Simulation summary

crystal; symmetry; system; method; remark; result; experimental value
Al₃Co₂Cu; P4/mmm, No. 123; -; HSE06; without LO-TO splitting; highest zone-center phonon frequency 402 cm-1; -
PtAg3; P4/mmm; -; r2SCAN; -; phonon-limited resistivity at 300 K 3.5 μΩ cm; -
Ta2NbV3Mn6; Cmmm; +3% biaxial strain in the (010) plane; HSE06; -; volume 13.3 Å³/atom; -
WRe₂V₃P₆; P-31m, No. 162; -; PBEsol; -; "density of states within about 0.4 eV of the Fermi level 0.458 states/eV per atom; shear modulus (Hill average) 150.2 GPa; Young's modulus (Hill average) 369.4 GPa; highest zone-centre vibration of the computed cell 461.5 cm⁻¹; energy of mixing from VWP2 and VReP2 in the P-3m1 structure -9.421 meV/atom; Poisson's ratio (Hill average) 0.230"; -
TaNa₃Se₄; I-42m, No. 121; -; r2SCAN; -; static dielectric constant 6.1; -
W₂VNb; Fm-3m, No. 225; -; LDA; without LO-TO splitting; highest zone-center phonon frequency 279 cm-1; -
Ta3WMo2; P4/mmm; -; LDA; -; calculated band gap 0.00 eV; -
InHg₂AgS₄; I-42m, No. 121; -; PBEsol; without LO-TO splitting; highest zone-center phonon frequency 298 cm-1; -
B1 GaP; -; -; GFN1-xTB (tight binding); -; volume 18.6 Å³/atom; GaP (F-43m): volume 20.24 Å³/atom (diffraction)
SnPd₂Au₂Sb; R3m, No. 160; on the lattice of Au2In2SnSb; SG4; -; density of states within about 0.2 eV of the Fermi level 0.495 states/eV per atom; -
Y2NbVO8; I-4m2; -; PBEsol; -; volume 13.8 Å³/atom; -
Nb₂Ta₂CN; P3m1, No. 156; -1% biaxial strain in the (11-20) plane; PBEsol; -; "density of states within about 0.2 eV of the Fermi level 0.370 states/eV per atom; energy relative to the unstrained cell 4.428 meV/atom; mean in-plane stress, positive in tension -5.381 GPa"; -
Bi₂Cu₂O₂SSe; P4mm, No. 99; -; MACE-MPA-0+D3(BJ) (machine-learned potential); -; volume 16.4 Å³/atom; -
WSc₃O; Pm-3m, No. 221; on the lattice of Sc3NbO; r2SCAN; -; "density of states within about 0.2 eV of the Fermi level 0.661 states/eV per atom; Drude plasma energy (mean over directions) 3.590 eV; resistivity times mean free path, ρλ (mean over directions) 16.70 10⁻¹⁶ Ω m²"; -
SrBa₃Cl₈; Pm-3m, No. 221; -; PBEsol; -; volume 30.5 Å³/atom; -
Tl₃Pd₂; P-3m1, No. 164; -2.4% biaxial strain in the (10-10) plane, other dimensions held; HSE06; -; "density of states within about 0.2 eV of the Fermi level 0.227 states/eV per atom; energy relative to the unstrained cell 14.33 meV/atom; mean in-plane stress, positive in tension -4.661 GPa"; -